Within HSE06@PBE, a 2D form of WMoTe4 is found to have an ionization energy of 4.88 eV.

Within DFT (PBEsol), Ge4SSe2Te in C2/m is found to have a volume of 21.8 Å³ per atom.

Within DFT (PBE), Mn8CN in Fm-3m (remark: doubtful) is found to have a volume of 10.6 Å³ per atom.

Within DFT (PBE), Ge4SSe3 in Pm (-1% uniaxial strain along [010]) (remark: doubtful) is found to have a hole mass (harmonic mean over directions) of 0.499 m_e.

Al2PSb in R3m (-1.6% biaxial strain in the (0001) plane) was studied in DFT (PBEsol), where its lowest optical phonon at the zone centre (negative if imaginary) equals 67.27 cm⁻¹.

FeCoC2O6 in R-3 (-0.8% biaxial strain in the (0001) plane) was studied in PBE+U, where its density of states within about 0.2 eV of the Fermi level equals 0.429 states/eV per atom, its spin polarisation near the Fermi level equals -100 % and its largest spin moment on one atom equals 3.653 μB.

Within hybrid DFT (HSE06), Sc2GaAlO6 in P-6m2 (at 8 GPa) is found to have a calculated smallest direct gap of 5.692 eV.

Within DFT (PBEsol), CuSn3 in P63/mmc is found to have a formation energy of 0.15 eV per atom.

Zr4C3Si in P63/mmc was studied in PET-MAD-S 1.6 (machine-learned potential) (remark: without LO-TO splitting), where its highest zone-center phonon equals 651 cm⁻¹.

TaMoCo6 in P4/mmm was studied in RPBE, where its magnetic moment equals 0.20 μB per atom.

Mn2FePtNi4 in Pmm2 was studied in DFT (PBEsol), where its longest distance from Fe to its first shell of neighbours equals 2.583 Å.

HfZrTi2Mo2N6 in Pm was studied in DFT (r2SCAN), where its density of states within about 0.4 eV of the Fermi level equals 0.300 states/eV per atom.

calcite-type scandium orthoborate was studied in DFT (PBE), where its lowest optical phonon at the zone centre (negative if imaginary) equals 182.8 cm⁻¹ and its mean electronic relative permittivity equals 3.907.

Sn2Ge2SSe3 in Pm (+2.4% uniaxial strain along [100]) was studied in PBEsol0, where its calculated smallest direct gap equals 2.012 eV.

Within DFT (LDA), GeBiSbS4 in R3m (remark: doubtful: the gap is so narrow that the bands may be inverted) is found to have a hole mass (harmonic mean over directions) of 0.243 m_e.

TaVO5 in P21/m (+3.6% shear strain between [100] and [010]) was studied in PBE+D3(BJ) (remark: doubtful: the cells may differ in a second way, such as a distortion that only some of them made, so their differences needn't come from the stated change), where its calculated smallest direct gap equals 2.182 eV.

Within optB88-vdW, Mo4S3Te5 in Cm is found to have an electron effective mass of 0.66 electron masses.

Within PET-OMat-S (machine-learned potential), indium monophosphide (InP) is found to have a shear modulus (Hill average) of 30.76 GPa, a Young's modulus (Hill average) of 78.45 GPa, an elastic constant C11 of 84.81 GPa, an elastic constant C12 of 44.83 GPa, an elastic constant C44 of 41.07 GPa and a Poisson's ratio (Hill average) of 0.275. As measured, it has a shear modulus of 36.5 GPa (zincblende, isotropic polycrystal average), a Young's modulus of 92 GPa (zincblende, single crystal, 300 K, any direction within (111) plane, derived from measured elastic constants, ultrasound velocity), a C11 of 102.2 GPa (zinc-blende, single crystal, 298 K, average of three measurements, ultrasound velocity), a C12 of 56.1 GPa, a C44 of 45.6 GPa and a Poisson's ratio of 0.36.

A 2D form of InGaS2 was studied in MS2, where its calculated smallest direct gap equals 2.550 eV.

Within DFT (LDA), GeBi3SbTe7 in P3m1 (+1.2% biaxial strain in the (0001) plane) is found to have a hole mass (harmonic mean over directions) of 0.112 m_e.

InGaSe2 in I222 was studied in PET-OMAD-S (machine-learned potential) (remark: without LO-TO splitting), where its highest zone-center phonon equals 249 cm⁻¹.

NaYAsBr in R3m was studied in DFT (r2SCAN), where its lowest optical phonon at the zone centre (negative if imaginary) equals 65.86 cm⁻¹ and its mean electronic relative permittivity equals 5.617.

ScAlSi2O7 in C2 (+1.5% biaxial strain in the (100) plane, other dimensions held) was studied in DFT (PBE) (remark: doubtful), where its hole mass (harmonic mean over directions) equals 2.598 m_e and its energy relative to the unstrained cell equals 4.754 meV/atom.

HfWC2 in R-3m was studied in PBE+SOC, where its calculated band gap equals 0.00 eV.